{"formula": "NiPt", "case": "(110) film, about 8 Å thick ({100} on the underlying cubic axes), with Au for the outermost Pt", "xc": "GGA-PBEsol", "electron work function [eV]": 5.27}
{"formula": "Mo3SeS5", "case": "sheet", "xc": "HSE06@PBE", "calculated VBM–CBM gap [eV]": 2.15}
{"formula": "Ti2Ga", "sg": "P63/mmc", "case": "Zn substituting for Ga, 1 in 12", "xc": "LDA", "density of electronic states g(E) within roughly 0.4 eV on either side of the Fermi level [states/eV per atom]": 1.130}
{"formula": "orthorhombic Ba2LaCu2TlO7", "sg": "Pmm2, no. 25", "case": "neutral Cu vacancy, 26-atom simulation cell", "xc": "r²SCAN", "density of electronic states g(E) within roughly 0.4 eV on either side of the Fermi level [states/eV per atom]": 0.288}
{"formula": "wurtzite zinc telluride", "sg": "P63mc, no. 186", "measured": "volume = 27.59 Å³/atom (diffraction)", "xc": "GGA-PBEsol", "volume per atom [Å^3/atom]": 28.0}
{"formula": "hexagonal gallium telluride", "sg": "P63/mmc, no. 194", "case": "sheet, thickness of 2 layers", "xc": "LDA", "conduction band minimum below the vacuum level [eV]": 4.28}
{"formula": "hexagonal MgLu", "sg": "P-6m2, no. 187", "xc": "GGA-PBEsol", "average v_F [10⁵ m/s]": 3.333}
{"formula": "(010) orthorhombic ordered Hf0.5Zr0.5O2 surface", "sg": "Pmmn, no. 59", "case": "d_slab = 7.1 Å", "xc": "GGA-PBEsol", "conduction band minimum below the vacuum level [eV]": 2.36}
{"formula": "Ge7Sn", "sg": "P3m1", "xc": "LDA", "length of lattice vector a [Å]": 4.055, "lattice constant c [Å]": 13.28}
{"formula": "RhCo", "sg": "R-3m", "xc": "AM05", "magnetization M [μB/atom]": 1.13}
{"formula": "(110) orthorhombic CsKTe3 surface", "sg": "Cmc21, no. 36", "case": "d_slab = 6.9 Å", "xc": "GGA-PBE", "average nearest-neighbor distance [Å]": 3.149, "slab thickness d between the centres of the outermost atoms [Å]": 5.999, "separation of the closest pair of atoms [Å]": 2.805}
{"formula": "monoclinic CaGe2Sn3O6", "sg": "Cm, no. 8", "xc": "GGA-PBE", "ΔH_f [eV atom⁻¹]": -1.51}
{"formula": "monoclinic ordered Si2.5Ge1.5C", "sg": "C2, no. 5", "case": "Bi replacing Ge (site 1 of 2), 1/9 substitution", "xc": "GFN1-xTB (tight binding)", "remark": "doubtful", "calculated widest band gap in the vicinity of the Fermi level [eV]": 0.474}
{"formula": "orthorhombic ordered Zr0.25Ti0.75Si", "sg": "Cmc21, no. 36", "case": "As replacing Si (site 3 of 3), 1/16 substitution", "xc": "AM05", "density of electronic states g(E) within roughly 0.4 eV on either side of the Fermi level [states/eV per atom]": 0.418}
{"formula": "SnSi2Ge3", "sg": "Imm2", "xc": "r²SCAN", "volume per atom [Å^3/atom]": 23.5}
{"formula": "(101) tetragonal RhPb2 surface", "sg": "I4/mcm, no. 140", "case": "d_slab = 11.0 Å", "xc": "WC", "density of electronic states g(E) within roughly 0.2 eV on either side of the Fermi level [states/eV per atom]": 0.646}
{"formula": "orthorhombic TiNbB2", "sg": "Amm2, no. 38", "case": "neutral H interstitial defect, vs. pure elements, 28 atoms/cell", "xc": "r²SCAN", "E_f [eV]": -0.20}
{"formula": "trigonal ordered AlAs0.5Sb0.5", "sg": "P3m1, no. 156", "xc": "HSEsol", "calculated lowest direct band-gap energy E_dir [eV]": 0.893}
{"formula": "HfO2", "sg": "P42/nmc", "case": "(101) surface, 11.9 Å film", "xc": "LDA", "E_surf [J m-2]": 1.41}
{"formula": "SrLaAlO4", "sg": "I4mm", "xc": "r²SCAN", "calculated widest band gap in the vicinity of the Fermi level [eV]": 3.559, "calculated energy of the lowest unoccupied state relative to the highest occupied state [eV]": 3.559}
{"formula": "rhombohedral boron nitride", "case": "sheet, 1-layer-thick film", "measured": "BN (cubic, F-43m): electron affinity = -0.3 eV", "xc": "r²SCAN", "conduction band minimum below the vacuum level [eV]": 0.81}
{"formula": "(010) monoclinic CuAl3 surface", "sg": "C2/m, no. 12", "case": "d_slab = 5.6 Å", "xc": "EAM (force field)", "E_surf [J m-2]": 1.24}
{"formula": "(11-20) rhombohedral InGaPAs surface", "sg": "R3m, no. 160", "case": "d_slab = 4.1 Å", "xc": "PW91", "E_surf [J m-2]": 0.41}
{"formula": "NaAuSe", "sg": "P63/mmc", "case": "(11-20) surface, 6.6 Å film", "xc": "r2SCAN+D3(BJ)", "E_surf [J m-2]": 0.46}